According to r²SCAN, La13Nd6O28 (R3m) has a density of 6.79 g/cm3 and an E_compound − E_competing phases of 32 meV atom⁻¹.
At the HSE06 level, Sr2TeF2 (P-3m1) shows a calculated bandgap of 2.6 eV.
According to r2SCAN+D4, Ta4S (P4/nmm) has a net magnetic moment μ of 0.0 Bohr magnetons per atom.
At the r2SCAN+rVV10 level, alpha-tellurium dioxide (P41212) shows a mean atomic volume of 15 Å³ per atom. When it is measured, the volume is 14.70 Å³/atom (diffraction).